First-principles data

InAlN2 [R3m], (11-20) surface, 6.7 Å film; HSE06@PBE; electron affinity 4.17 eV
Ga2In2Se3Te [P3m1], neutral Se vacancy (site 1 of 3), 32-atom supercell, referenced to the pure elements; LDA (remark: doubtful: it includes the strain energy of another functional's geometry); defect formation energy 2.42 eV
half-Heusler NiLuSb; PBEsol; volume 19.7 Å³/atom; vs experiment: volume = 20.04 Å³/atom (diffraction)
Ge2TeSe [Pmc21], 2D slab, 1-layer slab; rev-vdW-DF2 (remark: doubtful); cleavage energy 0.43 J/m2